HSE06 predicts that Sc₃O (space group P6₃/mcm, #193) has a volume of 18.3 Å³/atom.
AM05 gives PtMn (space group P4/mmm) (remark: doubtful: the run may have ended in a false, metastable or unconverged electronic or spin state) a volume of 13.8 Å³/atom. When PtMn (P4/mmm) is measured, the volume is 14.66 Å³/atom (diffraction).
r2SCAN predicts that ordered HfZr₀.₂₅Ti₀.₇₅O (space group Cm, #8) has a volume of 14.2 Å³/atom.
PET-MAD-S 1.6 (machine-learned potential) gives PbTa₆C₃Ge₄ (space group R3m, #160) a volume of 17.8 Å³/atom.
Stillinger-Weber (force field) gives ordered Cd₀.₂Hg₀.₄Zn₀.₄Se (space group R3m, #160) (R3m order with 25% unlike pairs) a volume of 25.7 Å³/atom.
rVV10 predicts that C₄H₁₂F₄O₂Se₂Sn₂ (space group P1̄, #2) has a volume of 11.9 Å³/atom.
HSE06 predicts that Ag₂SnSe₂Te (space group Cmc2₁, #36) has a volume of 30.0 Å³/atom.
PBEsol gives TaIr₃Al₂ (space group P4/mmm, #123) a volume of 14.1 Å³/atom.
rev-vdW-DF2 gives SnPt2S4Se2 (space group P3m1) a volume of 20.7 Å³/atom.
r2SCAN+rVV10 predicts that boron monosulfide (space group P6₃mc, #186) has a volume of 11.7 Å³/atom.
PBEsol predicts that CsNa₂TaSe₃O (space group Cm, #8) has a volume of 28.4 Å³/atom.
r2SCAN predicts that AlGa₄NP₄ (space group P1, #1) (-1.6% biaxial strain in the (001) plane) has a volume of 17.7 Å³/atom.
PET-OMAD-S (machine-learned potential) predicts that stannite Cu₂HgSnS₄ (at 2 GPa) has a volume of 20.3 Å³/atom.
r2SCAN+rVV10 gives thiourea (space group P2₁2₁2, #18) (at 0.5 GPa) a volume of 10.1 Å³/atom.
PET-OMat-S+D3(BJ) (machine-learned potential) gives C₂I₆Se (space group P2₁/m, #11) (at 3 GPa) a volume of 30.8 Å³/atom.
SOGGA predicts that Sr₄In₅La (space group P4/mmm, #123) has a volume of 31.2 Å³/atom.
PBEsol gives ordered FrZn₀.₅Cd₀.₅As (space group P6̄m2, #187) (+1.5% biaxial strain in the (0001) plane) a volume of 33.8 Å³/atom.
r2SCAN gives VNbO4 (space group Cmm2) (spins parallel) (remark: doubtful: the cell isn't fully relaxed) a volume of 11.1 Å³/atom.
PET-OMAD-S+D3(BJ) (machine-learned potential) gives GaSCl (space group Amm2, #38) (remark: doubtful: it relaxed to a cell whose proportions differ from the given one's by over 8%) a volume of 23.4 Å³/atom.
MACE-MPA-0 (machine-learned potential) gives Al2Ga4SbPAs4 (space group Cm) a volume of 24.0 Å³/atom.
PET-MAD-S 1.6 (machine-learned potential) predicts that In₄B₃P₇ (space group Imm2, #44) has a volume of 18.7 Å³/atom.
PBEsol gives Zr2Ni2Cu (space group C2/c) a volume of 15.0 Å³/atom.
GFN1-xTB (tight binding) gives Ti₄InCN₂ (space group P6̄m2, #187) a volume of 10.2 Å³/atom.
PBEsol gives Mo2GaC MAX phase (space group P63/mmc) (-0.75% uniaxial strain along [11-20]) a volume of 13.0 Å³/atom.
rVV10 predicts that C₁₄H₄S₁₂ (space group P1̄, #2) has a volume of 15.2 Å³/atom. As measured, C14H4S12 (P-1) has a volume of 15.67 Å³/atom (292 K, diffraction).
GFN1-xTB (tight binding) predicts that Ti₃NiS₆ (space group R3̄, #148) (-3% uniaxial strain along [1-100]) (remark: doubtful: it relaxed to a cell whose proportions differ from the given one's by over 8%) has a volume of 16.9 Å³/atom. Measurements on unstrained Ti3NiS6 (R-3) find a volume of 16.95 Å³/atom (diffraction).
MS-B86bl gives Sc2NiGa (space group P4/mmm) a volume of 17.5 Å³/atom.
PET-OMAD-S (machine-learned potential) gives Nb₂SiC (space group P6₃/mmc, #194) (+1% biaxial strain in the (0001) plane) a volume of 13.9 Å³/atom.
GFN1-xTB (tight binding) gives Ru₉Ni (space group P6̄m2, #187) (-2.4% biaxial strain in the (0001) plane) a volume of 13.5 Å³/atom.
PBEsol gives awaruite (Ni₃Fe) (+4.5% biaxial strain in the (111) plane) a volume of 11.3 Å³/atom. As measured, unstrained Ni3Fe (Pm-3m) has a volume of 11.14 Å³/atom (diffraction).
r2SCAN gives cubic PbTiO3 (space group Pm-3m) a volume of 12.2 Å³/atom. Experiment gives PbTiO3 (P4mm) a volume of 12.63 Å³/atom (diffraction).
PET-OMAD-S (machine-learned potential) gives KMg₄PAs₂ (space group P4/mmm, #123) (at 3 GPa) a volume of 22.0 Å³/atom.